Compound, Space group, Case, Functional, Result, measured
BaO3Zr, "I4/mcm, No. 140", "neutral barium vacancy, 30-atom host supercell", DFT-PBE, calculated largest energy gap near the Fermi level 3.141 eV; calculated HOMO-LUMO energy gap ΔE_HL 0.000 eV, "undoped BaO3Zr (perovskite, Pm-3m): band gap = 5.0 eV (powder, optical spectroscopy)"
Si3GeSn2, P3m1, "neutral Ge-on-Si antisite (next to 3 Si and 1 Sn), 24-atom cell, from the pure elements", PET-OMAD-S (machine-learned potential), ΔE_f -0.1 eV, -
ordered MgS0.25Se0.75, "R3m, No. 160", "(11-20)-oriented surface, 8.2 Å slab", DFT (LDA), IP 6.5 eV, -
ordered TiSi0.875Ge0.125, "P2/m, No. 10", "arsenic incorporated on the silicon sublattice (site 5 of 5), 1 of 14 replaced", DFT-PBEsol, energy of substitution 0.2 eV, -
HfNbSe4, "P2/m, No. 10", "ultrathin sheet, 1L", PBE+D3(BJ), workfunction 5.0 eV, -
C4HfNb2V, "R3m, No. 160", "(11-20)-oriented surface, 6.3 Å slab", PET-MAD-S 1.6 (machine-learned potential), surface energy 3.4 J/m², -
PbPt, "P6_3/mmc, No. 194", "(11-20)-oriented surface, 4.3 Å slab", DFT-PBE, "near-Fermi-level density of states (DOS, window half-width ≈ 0.4 eV) 0.412 states/eV per atom", -
Ga2InScSe6, "P-3m1, No. 164", "neutral indium interstitial, 40-atom host supercell", DFT (r2SCAN), "near-Fermi-level density of states (DOS, window half-width ≈ 0.4 eV) 0.149 states/eV per atom", -